First-principles data

| Formula | Space group | Case | expt. | Method | Remark | Result |
|---|---|---|---|---|---|---|
| half-Heusler LiAlGe (331) surface | - | - | - | r2SCAN meta-GGA | may be polar | surface energy 0.91 J m⁻² |
| HfRhCu$_2$ | #139 | - | - | Eliashberg theory (on r²SCAN's linear response, with PBEsol's spin-orbit correction) | - | linear specific heat coefficient γ$_{el}$ (r2SCAN, incl. any SOC correction) 3.76 mJ/(mol K²); r2SCAN superconducting critical temperature from the anisotropic Eliashberg equations with any spin–orbit coupling (SOC) correction applied 0.0 K; λ$_{ep}$ 0.20; T$_c$ (iso. Eliashberg, r2SCAN, incl. any SOC correction) 0.0 K; r2SCAN λ⟨ω²⟩ with spin-orbit correction where applied 52 meV²; α²F-weighted log-average phonon energy from r2SCAN, including any correction for SOC 13.0 meV |
| Pd$_5$Ag$_3$Au$_4$ | #25 | - | - | r2SCAN meta-GGA | - | crystal density 13.95 g/cm3; energy relative to the most stable decomposition products -3 meV atom⁻¹; atomization energy per atom 3.67 eV per atom; density of states at the Fermi energy 0.25 per eV per atom |
| Y$_5$SiS$_4$ (001) surface | #87 | - | - | r2SCAN meta-GGA | - | surface energy 0.73 J m⁻² |
| L12 La$_3$In | - | - | volume 32.88 Å³/atom (diffraction) | r²SCAN+rVV10 | - | atomic volume 32.0 Å3/atom |
| VRhGe (210) surface | #216 | - | - | r²SCAN+rVV10 | - | surface energy 2.33 J m⁻² |
| Sr$_3$Pd$_2$O$_5$ (001) surface | #71 | - | - | r²SCAN+rVV10 | - | electron work function 2.84 eV |
| half-Heusler ScPtSb | #216 | gap: HSE06, wavelength: 230, period: 100, width: 30, height: 150 | - | r²SCAN+rVV10 with the gap of HSE06, with independent particles | - | film refractive index at 230 nm 2.43; film k at 230 nm 1.75 |
| Pa$_3$Tc$_2$RhSn$_3$ | #189 | - | - | r2SCAN meta-GGA | - | crystal density 11.80 g/cm3; energy relative to the most stable decomposition products 14 meV atom⁻¹; atomization energy per atom 5.72 eV per atom; density of states at the Fermi energy 0.57 per eV per atom |
| ScPb3 | Pm-3m | (111) surface | - | r2SCAN meta-GGA | - | electron work function 3.87 eV |
| Ag8SF6 | R-3 | - | - | HSE06 hybrid DFT | - | calculated lowest direct bandgap 1.28 eV; calculated fundamental gap including spin–orbit effects 1.08 eV |
| VO | #194 | temperature: 300 | - | Boltzmann equation in r²SCAN+U | without scattering by spins | average κ$_{lat}$ (r2SCAN+U, 300 K) 57.7 W/m·K; κ$_{lat}$ along the lowest-conductivity axis (T = 300 K, BTE, r²SCAN+U) 56.04 W/m·K; lattice thermal conductivity anisotropy κ$_{max}$/κ$_{min}$ at 300 K (r2SCAN+U, BTE) 1.09 |
| ZnMnSnN$_3$ | #21 | - | - | r2SCAN meta-GGA | - | calculated band gap 0.33 eV |
| tetragonal scheelite BiVO$_4$ (001) surface | - | - | - | r²SCAN+rVV10 | - | surface energy 0.63 J m⁻² |
| Cu₂MgSiTe₄ | I-42m | - | - | r²SCAN+rVV10 | - | formation energy -0.32 eV per atom |
| VMn$_2$Co$_3$Ge$_3$ (110) surface | #46 | - | - | r2SCAN meta-GGA | - | surface energy 1.82 J m⁻² |
| BaRe$_2$O$_8$ | #82 | - | - | G0W0@r²SCAN (with r²SCAN's spin-orbit coupling added) | - | calculated direct QP gap (G₀W₀+SOC) 7.01 eV; calculated E$_g$,dir − E$_g$ (G0W0+SOC) 0.03 eV |
| Li$_2$NiIn$_2$O$_5$ | #15 | - | - | r2SCAN meta-GGA | - | largest site-resolved magnetic moment 1.62 Bohr magnetons; J$_s$ 0.00 T; energy of the lowest non-ferromagnetic order relative to the ferromagnetic state -55 meV per magnetic atom |
| Mg$_2$InSbTe$_2$ | #156 | start: r²SCAN, carriers: holes | - | G0W0@r²SCAN | or more | G0W0 hole effective mass along the heaviest direction 50 m0 |
| LiTlGaSbO$_6$ | #146 | - | - | r²SCAN+rVV10 | - | shear modulus of elasticity 83 GPa; E 212 GPa |
| SrAs | #189 | - | - | r²SCAN+rVV10 | - | shear modulus of elasticity 27 GPa; E 68 GPa |
| MnFe2Co | F-43m | (210) surface | - | r2SCAN meta-GGA | - | surface energy 2.25 J m⁻² |
| BaTb$_2$PdO$_5$ | #62 | - | - | DFT (PBEsol) | - | crystal density 8.34 g/cm3 |
| CoPd$_2$Be$_{15}$ (10-10) surface | #156 | non-spin-polarized | - | r2SCAN meta-GGA | - | surface energy 2.50 J m⁻² |
| MgAl$_2$TiO$_6$ | #146 | - | - | r²SCAN+U, quasi-harmonic to first order | - | r2SCAN+U mean linear CTE at 300 K 6.9 ppm/K; r²SCAN+U average coefficient of linear thermal expansion between 300 and 1000 K 8.8 ppm/K; mode-averaged Gruneisen parameter ⟨γ⟩ at T = 300 K calculated with r²SCAN+U 1.42; isochoric thermal pressure coefficient γ$_V$ at 300 K from r2SCAN with a Hubbard U correction 4.33 MPa/K |
| PdPo$_7$O$_{16}$ | #2 | - | - | r2SCAN meta-GGA | - | shear modulus of elasticity 33 GPa; E 85 GPa |
| CuHg$_2$AlTe$_4$ | #121 | temperature: 600, bands: hse06, carriers: electrons, doping: 19 | - | r²SCAN's bands fitted to HSE06's (with spin-orbit coupling) | - | SOC-included HSE06 gap of the input bands 0.73 eV |
| LiHoS$_2$ | #113 | - | - | PBEsol, with HSE06's band energies | - | share of electron resistivity from LA and TA phonon scattering (nearest 5%) 5 %; electron transport relaxation time τ$_e$ 14 fs; μ$_n$ from full matrix elements, maximum over axes 71 cm2/V·s; magnitude of the thermoelectric power α for electron doping of 10¹⁸ cm⁻³ within that model 380 μV/K; m*$_{DOS}$ (electrons, HSE06 bands) 0.57 m0; in-plane (basal) mobility of electrons in a uniaxial crystal 36 cm2/V·s |
| RuOsGa2Al2 | P4mm | - | - | Meep, on r²SCAN | - | extinction ratio of the wire grid at 365 nm 55.2 dB; WGP transmission T (λ = 365 nm) 56 % |
| Cu2HgSnTe3S | Cm | - | - | r²SCAN+rVV10 | - | formation energy -0.20 eV per atom |
| (010)-oriented CuB₆AsSe surface | Pmna | - | - | r2SCAN meta-GGA | - | electron work function 5.24 eV |
| NbVP4 | Cm | - | - | r2SCAN meta-GGA | - | formation energy -0.69 eV per atom |